Computed values

Task: estimate the HSE06@PBE result for P substituting for N (site 2 of 6) in GaAlN2 (Cm) (1 in 12).
Answer: calculated maximum bandgap in the neighbourhood of the Fermi energy 2.756 eV and calculated highest occupied to lowest unoccupied eigenvalue gap 2.756 eV

Task: estimate the HSE06 result for a neutral oxygen vacancy defect (site 5 of 8) in Ti2ZrHfO8 (#25) (24 atoms per supercell).
Answer: calculated maximum bandgap in the neighbourhood of the Fermi energy 2.562 eV and calculated highest occupied to lowest unoccupied eigenvalue gap 0.000 eV

Task: estimate the LDA result for AlGa2InO6 (#8).
Answer: calculated maximum bandgap in the neighbourhood of the Fermi energy 1.945 eV and calculated highest occupied to lowest unoccupied eigenvalue gap 1.945 eV

Q: What does HSE06@PBE give for B1 RbH?
A: The calculated maximum bandgap in the neighbourhood of the Fermi energy is 3.863 eV and the calculated highest occupied to lowest unoccupied eigenvalue gap is 3.863 eV.
As measured, it has an optical gap of 4.91 eV (at an unstated temperature, by optical transmission).

Q: What does SCAN give for ordered Ge1.5Si1.5N4 (#6)?
A: The calculated maximum bandgap in the neighbourhood of the Fermi energy is 3.565 eV and the calculated highest occupied to lowest unoccupied eigenvalue gap is 3.565 eV.

Task: estimate the PBE+D3 result for Tl substituting for Cd in chalcopyrite CdGeP2 (I-42d) (1 in 8).
Answer: calculated maximum bandgap in the neighbourhood of the Fermi energy 0.527 eV and calculated highest occupied to lowest unoccupied eigenvalue gap 0.000 eV
Experimentally, CdGeP2 (chalcopyrite, I-42d) has a band gap of 1.72 eV (300 K, direct, undoped).

Task: estimate the LDA result for silicon at the boron position in a sheet of BN (11.1% Si doping) (remark: doubtful).
Answer: calculated maximum bandgap in the neighbourhood of the Fermi energy 1.599 eV

Task: estimate the PBE result for a neutral magnesium vacancy defect (site 1 of 2) in TiMg2GeO6 (#146) (40 atoms per supercell).
Answer: calculated maximum bandgap in the neighbourhood of the Fermi energy 3.257 eV and calculated highest occupied to lowest unoccupied eigenvalue gap 0.000 eV